{"compound": "MnFe2Pd3", "space_group": "P4/mmm", "method": "PET-OMat-S (machine-learned potential)", "volume [Å³/atom]": 14}
{"compound": "Mn4N", "space_group": "Pm-3m", "method": "r2SCAN meta-GGA", "remark": "doubtful", "G_Hill [GPa]": 53.43, "E_VRH [GPa]": 139.3, "C11 [GPa]": 169.9, "C12 [GPa]": 92.27, "C44 [GPa]": 66.20, "Hill-averaged Poisson ratio": 0.303}
{"compound": "ScFeCl6", "system": "sheet, -1% biaxial strain in its plane", "method": "PW91", "maximum local spin moment [μ_B]": 3.880}
{"compound": "BaSrV2S6", "space_group": "P-6m2", "method": "RPBE", "remark": "doubtful: it includes the strain energy of another functional's geometry", "formation energy [eV atom⁻¹]": -1.4}
{"compound": "ferroelectric orthorhombic ZrO2", "expt.": "volume 11.28 Å³/atom (diffraction)", "method": "rigid-ion Morse (force field)", "volume [Å³/atom]": 11}
{"compound": "CoPdSi4", "space_group": "R-3m", "method": "DFT (PBE)", "volume [Å³/atom]": 14}
{"compound": "Sc2AlN3", "space_group": "Immm", "system": "biaxially strained by +3% in the (001) plane, cell otherwise fixed", "method": "CHGNet 0.3.0+D3(BJ) (machine-learned potential)", "min. optical phonon freq. at Γ (imag. as negative) [cm-1]": -68.26}
{"compound": "AlB3N3P", "space_group": "P3m1", "system": "at a pressure of 1 GPa", "method": "PBE+D3(BJ)", "density of states within about 0.2 eV of the Fermi energy [states/eV per atom]": 0.090}
{"compound": "Cd2SSe", "space_group": "P3m1", "system": "same cell size and shape as Hg2SSe", "method": "HSE03", "computed band gap [eV]": 1.3}
{"compound": "GeSi3O8", "space_group": "C2", "system": "-1% biaxial strain in the (001) plane", "method": "r2SCAN meta-GGA", "largest Ge–ligand distance in the first coordination shell [Å]": 1.739}
{"compound": "cubic RbCdCl3", "system": "same cell size and shape as CsCdCl3", "method": "DFT (PBE)", "average nearest-neighbor distance ⟨dNN⟩ [Å]": 2.878, "average Rb-site bond length (12 nearest neighbors) [Å]": 3.758}
{"compound": "Ti3WSi8", "space_group": "Amm2", "method": "r2SCAN meta-GGA", "volume [Å³/atom]": 14}
{"compound": "Fe4PtNi3", "space_group": "C2/m", "method": "DFT (PBEsol)", "magnetic moment [μ_B/atom]": 1.6}
{"compound": "GaAlSb2", "space_group": "P-4m2", "method": "DFT (PBEsol)", "remark": "doubtful", "ε(0)": 18}
{"compound": "HfZr3Ti2N6", "space_group": "P-3m1", "method": "DFT (PBEsol)", "density of states within about 0.4 eV of the Fermi energy [states/eV per atom]": 0.341}
{"compound": "GaBAsSb", "space_group": "R3m", "method": "r2SCAN+rVV10", "density of states within about 0.2 eV of the Fermi energy [states/eV per atom]": 0.333, "average vF [10⁵ m/s]": 9.470}
{"compound": "AgInBi", "space_group": "Imm2", "system": "-1% [010] uniaxial strain", "method": "DFT (PBEsol)", "remark": "doubtful", "strain-induced change in total energy [meV atom⁻¹]": 0.345}
{"compound": "Sc2GaAl3N6", "space_group": "P3m1", "method": "DFT-LDA", "direction-averaged hole mass mh (harmonic mean) [m_0]": 0.688, "G_Hill [GPa]": 168.4, "E_VRH [GPa]": 413.0, "C11 [GPa]": 513.4, "C12 [GPa]": 139.0}
{"compound": "In2Si2O7", "space_group": "C2/m", "system": "+1.5% biaxial strain in the (100) plane", "expt.": "In2Si2O7 (C2/m): a = 6.626, b = 8.604, c = 4.707 Å (single crystal, 300 K, single-crystal X-ray diffraction, on the paper's own axes); unstrained In2Si2O7 (C2/m): density 5112 kg/m³", "method": "DFT (PBE)", "lattice parameter a [Å]": 6.648, "b lattice parameter [Å]": 8.885, "cell length c [Å]": 4.837, "crystal density [g/cm³]": 4.755, "average nearest-neighbor distance ⟨dNN⟩ [Å]": 1.740, "d_min(In–first shell) [Å]": 2.161}
{"compound": "Ge2YGaTe5", "space_group": "R3m", "method": "rev-vdW-DF2", "computed band gap [eV]": 0.0}
{"compound": "4H-ZnSe", "expt.": "ZnSe (F-43m): formation enthalpy -163 kJ/mol (298 K)", "method": "DFT (PBE)", "formation energy [eV atom⁻¹]": -0.7}
{"compound": "B2 PtAl", "space_group": "Pm-3m", "system": "-0.75% (001) biaxial strain", "method": "DFT (PBE)", "remark": "without LO-TO splitting", "maximum zone-center phonon frequency (no LO-TO splitting) [cm-1]": 214}
{"compound": "Cd5SeTe4", "space_group": "I4/mmm", "system": "at a pressure of 1 GPa", "method": "DFT (PBEsol)", "density of states within about 0.2 eV of the Fermi energy [states/eV per atom]": 0.423}
{"compound": "GaInNSb", "space_group": "P4/mmm", "method": "PET-OMat-S (machine-learned potential)", "volume [Å³/atom]": 19}
{"compound": "K2Li2AsBr", "space_group": "R3m", "method": "PET-MAD-S 1.6 (machine-learned potential)", "volume [Å³/atom]": 34}
{"compound": "PbCuO2", "space_group": "P4mm", "method": "rev-vdW-DF2", "volume [Å³/atom]": 15}
{"compound": "Ge5Si9", "space_group": "R3m", "system": "+1% (10-10) biaxial strain", "method": "PET-MAD-S 1.6 (machine-learned potential)", "volume [Å³/atom]": 21}
{"compound": "TiSiO4", "space_group": "I-4", "method": "DFT (PBEsol)", "remark": "without LO-TO splitting", "maximum zone-center phonon frequency (no LO-TO splitting) [cm-1]": 1071}
{"compound": "Sc7InN8", "space_group": "C2/m", "method": "DFT (PBE)", "direction-averaged hole mass mh (harmonic mean) [m_0]": 0.457}
{"compound": "ZrBr2", "system": "sheet", "method": "r2SCAN meta-GGA", "remark": "doubtful", "electron effective mass m* [m_0]": 0.70}
{"compound": "NbWMo2Se8", "space_group": "Imm2", "system": "biaxially strained by +1.5% in the (010) plane, cell otherwise fixed", "method": "PBE+D3(BJ)", "strain-induced change in total energy [meV atom⁻¹]": 5.821, "half-trace of the in-plane stress tensor (compression negative) [GPa]": 3.144}
{"compound": "Ba2H6CoO6", "space_group": "P21/c", "system": "+1.2% (010) biaxial strain", "expt.": "unstrained Ba2H6CoO6 (P21/c): volume 10.73 Å³/atom (298 K, diffraction)", "method": "SevenNet-l3i5 (machine-learned potential)", "volume [Å³/atom]": 11}